TiGeTe4, neutral Te_Ti center in a sheet, 36-atom cell by HSEsol+SOC (remark: doubtful) -> ionization potential (IP) 4.81 eV
CBiO3 in R-3m, two-dimensional crystal, 2 layers by TASK -> ionization potential (IP) 5.50 eV
K2Li2SnTe4(110) surface in Fmm2, 13.0 Å film by GGA-PBEsol -> ionization potential (IP) 5.41 eV
RbNaZnS2(100) surface in C2/c, 10.1 Å film by r²SCAN+SOC -> ionization potential (IP) 5.04 eV
Cu4ZrS4(001) surface in I-42m, 5.3 Å film by GGA-PBEsol -> ionization potential (IP) 5.22 eV
Cd2HgSe2Te in Cm, (010) surface, 4.4 Å film by HISS -> ionization potential (IP) 6.25 eV
FrSnAs in P63mc, (10-10) surface, 3.7 Å film by BEEF-vdW -> ionization potential (IP) 3.70 eV
Ga2SeS in P-3m1, two-dimensional crystal, 3 layers by rev-vdW-DF2 (remark: doubtful) -> ionization potential (IP) 5.65 eV
CdCl2 in R-3m, two-dimensional crystal, 2 layers by DFT-LDA -> ionization potential (IP) 7.91 eV
RbKAg2Te2(11-20) surface in P-3m1, 9.5 Å film by GGA-PBEsol -> ionization potential (IP) 4.46 eV
InGa4NAs4(010) surface in Cm, 7.8 Å film by vdW-DF3-opt1 -> ionization potential (IP) 5.20 eV
SrBeSbH in P3m1, (11-20) surface, 8.4 Å film by HISS+SOC -> ionization potential (IP) 4.74 eV
Ca2Cu2PAs in P-6m2, (11-20) surface, 8.1 Å film by HSE -> ionization potential (IP) 4.03 eV
Li2TeCl6 in P-31m, sheet, 2 layers by r²SCAN+D3(BJ) -> ionization potential (IP) 7.50 eV
HfTe5 in Cm, sheet, 3 layers by r²SCAN+rVV10 (remark: doubtful) -> ionization potential (IP) 4.83 eV
RbY2TlS4 in P-6m2, (11-20) surface, 10.0 Å film by DFT-LDA -> ionization potential (IP) 4.42 eV
Hf3S3Se2Te in R3, two-dimensional crystal, 2 layers by HLE16 (remark: doubtful) -> ionization potential (IP) 6.77 eV
KCaSbI6(11-20) surface in P312, 15.7 Å film by HSEsol -> ionization potential (IP) 6.83 eV
Ge2SSe in Pmc21, two-dimensional crystal, 1 layer by rev-vdW-DF2 -> ionization potential (IP) 4.79 eV [experimental value: Ge2SSe (alloy, Pnma): ionisation energy = 5.6 eV (XPS)]
Ga5PAs3Sb(11-20) surface in R3m, 8.1 Å film by HISS -> ionization potential (IP) 5.53 eV
MgCdSe2(11-20) surface in R-3m, 3.9 Å film by r²SCAN -> ionization potential (IP) 5.60 eV
Ni2SeS3 in P-3m1, two-dimensional crystal, 1 layer by r²SCAN+D3(BJ) -> ionization potential (IP) 5.66 eV
LaCoC2(010) surface in Cc, 10.8 Å film by r²SCAN -> ionization potential (IP) 2.87 eV
La2NSeF(110) surface in C2/m, 7.6 Å film by DFT-LDA (remark: doubtful: the cells may differ in a second way, such as a distortion that only some of them made, so their differences needn't come from the stated change) -> ionization potential (IP) 3.70 eV